Calculated properties

1. bismuth antimonate [P$\bar{4}$m2]: PBE cell volume per atom 13.3 Å³ per atom; vs expt.: BiSbO4 (C2/c): volume = 12.86 Å³/atom (293 K, diffraction)
2. vanadium dioxide(B): PBE cell volume per atom 11.5 Å³ per atom; vs expt.: volume = 11.42 Å³/atom (diffraction)
3. CrBr3 [R-3]: LDA cell volume per atom 24.7 Å³ per atom; vs expt.: volume = 25.74 Å³/atom (diffraction)
4. Ru$_{4}$MoNb$_{3}$ [Pmmm], at 10 GPa: PBEsol cell volume per atom 14.7 Å³ per atom
5. wurtzite AlSb [P63mc], -0.75% uniaxial strain along [0001]: PET-OMat-S (machine-learned potential) cell volume per atom 30.1 Å³ per atom; vs expt.: unstrained AlSb (F-43m): volume = 28.86 Å³/atom (diffraction)
6. EuGa4 [I4/mmm], +4.5% biaxial strain in the (001) plane: PET-OMat-S (machine-learned potential) cell volume per atom 21.9 Å³ per atom; vs expt.: unstrained EuGa4 (I4/mmm): volume = 20.94 Å³/atom (diffraction)
7. Ga$_{3}$YN$_{4}$ [Pmmm]: PBEsol cell volume per atom 10.8 Å³ per atom
8. MoSTe [P3m1], (0001) biaxial strain, ε = -1%: PBE+D3(BJ) cell volume per atom 20.1 Å³ per atom
9. BaSr2Ti2SnO9 [P3m1]: rigid-ion Morse (force field) cell volume per atom 12.7 Å³ per atom
10. beta-Zr [Im-3m]: PBEsol cell volume per atom 21.8 Å³ per atom; vs expt.: volume = 23.72 Å³/atom (diffraction)
11. Ta2O5 [Pbam]: PBE cell volume per atom 17.9 Å³ per atom; vs expt.: Ta2O5 (Pmmm): volume = 12.73 Å³/atom (diffraction)
12. cadmium chloride [R$\bar{3}$m], (0001) biaxial strain, ε = +2%: MACE-MPA-0+D3(BJ) (machine-learned potential) cell volume per atom 25.4 Å³ per atom; vs expt.: unstrained CdCl2 (R-3m): volume = 24.94 Å³/atom (diffraction)
13. PbCdTe2 [P3m1]: PBE cell volume per atom 41.9 Å³ per atom
14. Mo$_{6}$Ti [Fmmm], (010) biaxial strain, ε = -0.8%: PBEsol cell volume per atom 15.2 Å³ per atom
15. In5Ga3Se5S3 [Pm]: r2SCAN+D3(BJ) cell volume per atom 26.5 Å³ per atom
16. ferroelectric lithium niobate: r2SCAN cell volume per atom 10.6 Å³ per atom; vs expt.: volume = 10.62 Å³/atom (diffraction)